crystal  space group  system  experiment  theory  remark  cell volume per atom [Å³/atom]
WPt2Ni  I4/mmm  -  -  rev-vdW-DF2  -  14.1
ordered Sr0.2Ca0.8O  C2/m  +1.6% biaxial strain in the (001) plane  -  rigid-ion Morse (force field)  -  14.5
rutile tin(IV) oxide  P4_2/mnm  +3.6% biaxial strain in the (110) plane  unstrained SnO2 (P42/mnm): volume 11.91 Å³/atom (diffraction)  GGA-PBEsol  -  13.0
RbRhF6  R-3m  -  -  GGA-PBEsol  -  16.4
Si3Sn  C2/m  -  -  GFN1-xTB (tight binding)  -  24.0
Mo2MnVPt4  Cmmm  -  -  r²SCAN  doubtful  14.8
NaGaAs  C2/m  -1% biaxial strain in the (001) plane  -  BEEF-vdW  -  24.1
LaSc3InN5  Imm2  -  -  HSE  -  13.1
PbSn5Se6  C2/m  -  -  HSEsol  -  26.5
Cd4MgHgSe5Te  Cm  -  -  r²SCAN+D3(BJ)  -  29.1
CaAuLi  Imm2  at 4.5 GPa  -  HSE  -  20.4
OsSi2  P4/mmm  -  -  SevenNet-l3i5 (machine-learned potential)  -  14.7
InTe (indium(II) telluride)  R3m  -1.5% biaxial strain in the (0001) plane  unstrained InTe (Fm-3m): volume 29.22 Å³/atom (diffraction)  DFT-LDA  -  33.7
Bi2O2S (bismuth oxysulphide)  C2/c  -  -  GGA-PBEsol  -  18.6
ordered Sn0.5Si0.5Se2  P-1  -  -  BEEF-vdW  -  26.7
rock-salt sodium bromide  Fm-3m  -  volume 26.64 Å³/atom (diffraction)  SOGGA  -  25.7
ordered PbHg2S0.5Te2.5  P3m1  -  -  SOGGA  -  35.4
CuAg2C3N3SeS2  Cm  -  -  DFT-LDA  -  19.9
FeRh2In  P4/mmm  -1.5% uniaxial strain along [100]  -  r²SCAN+rVV10  -  14.8
LaAlO3 (lanthanum aluminium oxide)  P6_3/mmc  -  LaAlO3 (Pm-3m): volume 11.08 Å³/atom (diffraction)  DFT-LDA  -  13.2
CoNi2InSb  P3m1  -  -  MS-PBEl  -  15.2
Mg2LaTaO6  R-3  -  -  r²SCAN+rVV10  -  12.8
SrCaMgSe3  C2/c  -  -  CAM-B3LYP  -  26.1
YScCdAg  F-43m  -  -  optB88-vdW  -  23.1